[rVV10] tetragonal LaPd₂Ge₂ (I4/mmm), Ba on the La site, 1 in 5: density of states within about 0.4 eV of the Fermi energy = 0.618 states/eV per atom
[optB88-vdW] TaWSSe3 (P3m1), neutral S vacancy, 24-atom cell (remark: doubtful): density of states within about 0.4 eV of the Fermi energy = 0.349 states/eV per atom
[PBE] Pd4GeSi3 (Pm), under -3% of biaxial strain in the (010) plane (on the ordered crystal's own axes): density of states within about 0.4 eV of the Fermi energy = 0.269 states/eV per atom
[WC] hexagonal HfZr₃ (P6₃/mmc), Na on the Zr site, 16.7% Na: density of states within about 0.4 eV of the Fermi energy = 1.118 states/eV per atom
[LDA] rhombohedral GeIn₂Te₄ (R3m): density of states within about 0.4 eV of the Fermi energy = 0.294 states/eV per atom
[LDA] monoclinic WTiV₂O₈ (Pm): density of states within about 0.4 eV of the Fermi energy = 0.455 states/eV per atom, spin polarisation near the Fermi level = 46.24 %, highest spin moment of any atom = 1.093 Bohr magnetons
[r²SCAN+D3(BJ)] monoclinic TaMo₃S₆Se₂ (Pm), Br on the S site (site 2 of 6), 1 in 12: density of states within about 0.4 eV of the Fermi energy = 0.146 states/eV per atom
[PBEsol] monoclinic InGa₃PBiSb₂ (Cm): density of states within about 0.4 eV of the Fermi energy = 0.086 states/eV per atom
[PBEsol] tetragonal CSi₃ (P-4m2), neutral missing C atom, 32-atom cell: density of states within about 0.4 eV of the Fermi energy = 0.255 states/eV per atom
[PBE] L11 PtCu (R-3m), Ag on the Cu site, 25% Ag: density of states within about 0.4 eV of the Fermi energy = 0.503 states/eV per atom
[rSCAN] C15 MgZn2 (Fd-3m), neutral Zn vacancy, 24-atom cell: density of states within about 0.4 eV of the Fermi energy = 0.274 states/eV per atom
[PBEsol] monoclinic TiAl₃ (C2/m), Hf on the Ti site, 1 in 6: density of states within about 0.4 eV of the Fermi energy = 0.576 states/eV per atom
[r2SCAN] monoclinic PtPd₂NiSi₄ (Pm), neutral missing Pd atom (next to 2 Pd, 2 Pt and 6 Si), 32-atom cell: density of states within about 0.4 eV of the Fermi energy = 0.271 states/eV per atom
[PBEsol] triclinic Ti₆CN₅ (P-1), neutral native C interstitial, 24-atom cell: density of states within about 0.4 eV of the Fermi energy = 0.382 states/eV per atom
[r2SCAN] monoclinic TiMoIr₃Co₃ (Pm), Ru on the Ir site (site 1 of 3), 16.7% Ru: density of states within about 0.4 eV of the Fermi energy = 0.760 states/eV per atom
[SCAN] tetragonal LaMn₂Ge₂ (I4/mmm): density of states within about 0.4 eV of the Fermi energy = 0.680 states/eV per atom, spin polarisation near the Fermi level = -23.25 %, highest spin moment of any atom = 3.540 Bohr magnetons; vs measured: ordered moment 3.13 μB (ThCr2Si2-type tetragonal, for Mn, 28 K, powder neutron diffraction)
[SCAN] hexagonal LiPt₂Sn (P6₃/mmc): density of states within about 0.4 eV of the Fermi energy = 0.415 states/eV per atom
[PBEsol] K2OsBr6 (Fm-3m), neutral K vacancy, 36-atom cell: density of states within about 0.4 eV of the Fermi energy = 0.448 states/eV per atom, spin polarisation near the Fermi level = -56.37 %, total spin magnetic moment of the cell = 9 Bohr magnetons, highest spin moment of any atom = 1.525 Bohr magnetons
[PBE] hexagonal Hf₂ZrW₃N₆ (P-6): density of states within about 0.4 eV of the Fermi energy = 0.118 states/eV per atom
[optB88-vdW] hexagonal BaAlSi (P-6m2): density of states within about 0.4 eV of the Fermi energy = 0.521 states/eV per atom
[LDA] WSiC2 (P63mc), Bi substituting for Si, 25% Bi: density of states within about 0.4 eV of the Fermi energy = 0.319 states/eV per atom
[TPSS] trigonal HfZrSe₂Te₂ (P3m1), Ta on the Hf site, 1 in 4: density of states within about 0.4 eV of the Fermi energy = 0.305 states/eV per atom
[RPBE] Co3RuSi8 (Pm-3m): density of states within about 0.4 eV of the Fermi energy = 0.451 states/eV per atom
[PBE] orthorhombic Sb₂Te₃ (Immm), Bi on the Te site (site 2 of 4), 16.7% Bi: density of states within about 0.4 eV of the Fermi energy = 0.556 states/eV per atom
[r2SCAN] tetragonal Ni₂B (I4/mcm): density of states within about 0.4 eV of the Fermi energy = 0.587 states/eV per atom
[PBEsol] θ-Al₂Cu (I4/mcm), neutral missing Al atom, 24-atom cell: density of states within about 0.4 eV of the Fermi energy = 0.372 states/eV per atom
[LDA] hexagonal NbW₂MoS₈ (P-6m2), neutral missing S atom (site 3 of 4), 36-atom cell: density of states within about 0.4 eV of the Fermi energy = 0.206 states/eV per atom
[BLYP] orthorhombic HfTa₂NbC₄ (Cmmm): density of states within about 0.4 eV of the Fermi energy = 0.315 states/eV per atom
[PBE] orthorhombic CoNi₃Si₈ (Pmmm): density of states within about 0.4 eV of the Fermi energy = 0.209 states/eV per atom
[PBEsol] tetragonal CoZnO₂ (P-4m2): density of states within about 0.4 eV of the Fermi energy = 0.281 states/eV per atom, highest spin moment of any atom = 2.096 Bohr magnetons
[PBEsol] hexagonal Mn₃Sn (P6₃/mmc), Pb on the Sn site, 25% Pb: density of states within about 0.4 eV of the Fermi energy = 1.105 states/eV per atom, spin polarisation near the Fermi level = 30.07 %, total spin magnetic moment of the cell = 19.82 Bohr magnetons, highest spin moment of any atom = 1.660 Bohr magnetons
[revPBE] rhombohedral ScRu (R-3m), neutral Sc antisite on the Ru site, under +2% of biaxial strain in the (111) plane, 32-atom cell: density of states within about 0.4 eV of the Fermi energy = 0.671 states/eV per atom